First-principles data

Compound	Symmetry	Case	Theory	Remark	Result	observed
ordered Si0.5Sn0.5	P-3m1	ε_[11-20] = +2%, uniaxial	evGW@r2SCAN	doubtful	computed E_gap 0.63 eV	-
WNi4	I4/m	-	PBEsol	-	stiffness matrix element C33 353.2 GPa; stiffness matrix element C44 159.6 GPa; isotropic Poisson ratio (VRH) 0.319; aggregate compressional wave velocity VP 5.773 km/s; polycrystalline transverse sound velocity 2.975 km/s; θD from the mean sound velocity 442.3 K	-
ZnAl2Fe9	P-3m1	-	r2SCAN	-	net magnetization 1.85 μB per atom	-
Bi2O3	P-421c	-	vdW-DF-cx	doubtful	reciprocal of the direction-averaged inverse hole effective mass 2.013 mₑ	-
Sr2Mn4SnSi3	Amm2	-	PBEsol	-	electronic DOS in a window of about ±0.2 eV centered on the Fermi energy 0.524 states/eV per atom; spin polarization P close to the Fermi level -0.98 %; largest single-site spin moment (m_max) 2.022 μB	-
GeBiSbTe4	-	2D sheet, isotropic in-plane strain of +1.2%	PBEsol	doubtful	electron affinity χ 4.97 eV	-
SrK2Sb2O7	I4/mmm	-	MS2	-	formation energy -2.02 eV per atom	-
matlockite-type BaFBr	P4/nmm	-	HSE06	-	computed E_gap 6.05 eV	optical gap 7.6 eV (excitation spectrum threshold)